{"compound": "Mg4ZnO5", "space_group": "I4/m", "method": "r²SCAN", "bulk modulus [GPa]": 172}
{"compound": "AlVO₄", "space_group": "Cmcm", "system": "temperature: 300", "method": "Boltzmann equation in the hybrid HSE06", "mean lattice thermal conductivity at 300 K by the Boltzmann equation in HSE06 [W/(m K)]": 20.71, "lattice thermal conductivity in its worst direction at 300 K by the Boltzmann equation in HSE06 [W/(m K)]": 17.27, "ratio of the best direction's lattice thermal conductivity to the worst's at 300 K by the Boltzmann equation in HSE06": 1.42, "mean width of the phonons, as a share of their frequency, at 300 K by the Boltzmann equation in HSE06 [%]": 0.98, "share of the lattice thermal conductivity that is tunnelling between modes at 300 K by the Boltzmann equation in HSE06 [%]": 1.86}
{"compound": "YB", "space_group": "Cmcm", "method": "r²SCAN+rVV10", "volume [Å³/atom]": 18.3}
{"compound": "Ba₂CaBi₂", "space_group": "Cmc2₁", "method": "r²SCAN+rVV10", "volume [Å³/atom]": 43.4}
{"compound": "Ba₂CuO₃", "space_group": "Immm", "method": "PBEsol+U, on the structure from r²SCAN+U, of the electrons alone, at long wavelengths", "refractive index": 2.864, "birefringence": 1.727}
{"compound": "Sr₄La₅C₁₈", "space_group": "C2/m", "system": "(203) facet", "method": "r²SCAN", "work function [eV]": 2.22}
{"compound": "cubic Ag₂O", "space_group": "Pn3̄m", "method": "HSE06", "computed least direct gap [eV]": 1.17, "computed band gap with spin-orbit coupling [eV]": 1.01, "experimental value": "band gap 1.2 eV (300 K)"}
{"compound": "Ti₃Al₂O", "space_group": "P4₁32", "system": "spin-orbit: if heavy", "method": "r²SCAN", "phonon-limited resistivity at 300 K along the best direction in r2SCAN, with any correction for spin-orbit coupling [μΩ cm]": 105.73, "ratio of the highest to the lowest resistivity by direction in r2SCAN, with any correction for spin-orbit coupling": 1.00, "phonon-limited resistivity at 77 K by Ziman's formula in r2SCAN, with any correction for spin-orbit coupling [μΩ cm]": 7.54, "rise of the phonon-limited resistivity with temperature at 300 K [% per K]": 0.419, "Drude lifetime of the electrons at 300 K in r2SCAN, with any correction for spin-orbit coupling [fs]": 18.4, "plasma energy in r2SCAN, with any correction for spin-orbit coupling [eV]": 1.59}
{"compound": "CdSiP₂", "space_group": "Pna2₁", "method": "HSEsol", "computed least direct gap [eV]": 2.35, "computed band gap with spin-orbit coupling [eV]": 2.26, "density [g/cm³]": 4.04, "energy above competing phases [meV/atom]": -111, "experimental value": "CdSiP2 (I-42d): band gap 2.2 eV; CdSiP2 (chalcopyrite, I-42d): smallest direct gap 2.71 eV (90 K, thermoreflectance), density 4 g/cm³"}
{"compound": "Pb₄MgSe₅", "space_group": "I4/m", "method": "r²SCAN+rVV10", "shear modulus [GPa]": 29, "Young's modulus [GPa]": 73}
{"compound": "Hf2TaCo20B6", "space_group": "Fm-3m", "method": "r²SCAN", "net moment [μB/atom]": 0.85}
{"compound": "InMo3Re3Te8", "space_group": "R3", "method": "r²SCAN+rVV10", "energy of formation [eV/atom]": -0.19}
{"compound": "CrTaO₄", "space_group": "Pmc2₁", "system": "temperature: 300", "method": "Boltzmann equation in PET-OMat, on a structure that the potential relaxed and DFT didn't", "mean lattice thermal conductivity at 300 K by the Boltzmann equation in a learned potential [W/(m K)]": 15.76, "lattice thermal conductivity in its best direction at 300 K by the Boltzmann equation in a learned potential [W/(m K)]": 29.21, "lattice thermal conductivity in its worst direction at 300 K by the Boltzmann equation in a learned potential [W/(m K)]": 8.98, "ratio of the best direction's lattice thermal conductivity to the worst's at 300 K by the Boltzmann equation in a learned potential": 3.25, "mean lattice thermal conductivity with one isotope of each element at 300 K by the Boltzmann equation in a learned potential [W/(m K)]": 15.78, "mean width of the phonons, as a share of their frequency, at 300 K by the Boltzmann equation in a learned potential [%]": 1.80}
{"compound": "BeCdZn2P4", "space_group": "P21", "system": "(001) surface", "method": "r²SCAN", "ionization energy [eV]": 4.63}
{"compound": "MgSnSbAs", "space_group": "I2₁2₁2₁", "system": "(103) facet", "method": "r²SCAN", "surface energy [J/m2]": 0.58}
{"compound": "YAu₈Sc₇S₁₆", "space_group": "R3̄m", "method": "r²SCANh", "computed band gap with spin-orbit coupling [eV]": 2.00, "density [g/cm³]": 5.57, "energy above competing phases [meV/atom]": 33}
{"compound": "MgS", "space_group": "F-43m", "method": "r²SCAN", "bulk modulus [GPa]": 60, "experimental value": "MgS (Fm-3m): bulk modulus 78.9 GPa"}
{"compound": "Fe₂Pd₆Cu", "space_group": "Fmmm", "system": "(010) facet", "method": "r²SCAN", "surface energy [J/m2]": 1.50}
{"compound": "ZnBeS₂", "space_group": "R3m", "method": "HSE06", "computed least direct gap [eV]": 4.49}
{"compound": "witherite (BaCO₃)", "space_group": "Pnma", "method": "HSE06", "computed band gap [eV]": 6.29}
{"compound": "Hf₄TiAl₃C₇", "space_group": "P3m1", "method": "r²SCAN", "shear modulus [GPa]": 171, "Young's modulus [GPa]": 405}
{"compound": "HfOCl₂", "space_group": "Immm", "method": "r²SCAN+rVV10", "bulk modulus [GPa]": 46}
{"compound": "Ir₄Zn₃Al", "space_group": "Im3̄m", "system": "(110) facet", "method": "r²SCAN", "surface energy [J/m2]": 2.14}
{"compound": "Y₄SbTe₃", "space_group": "P3̄m1", "method": "r²SCAN", "volume [Å³/atom]": 29.6}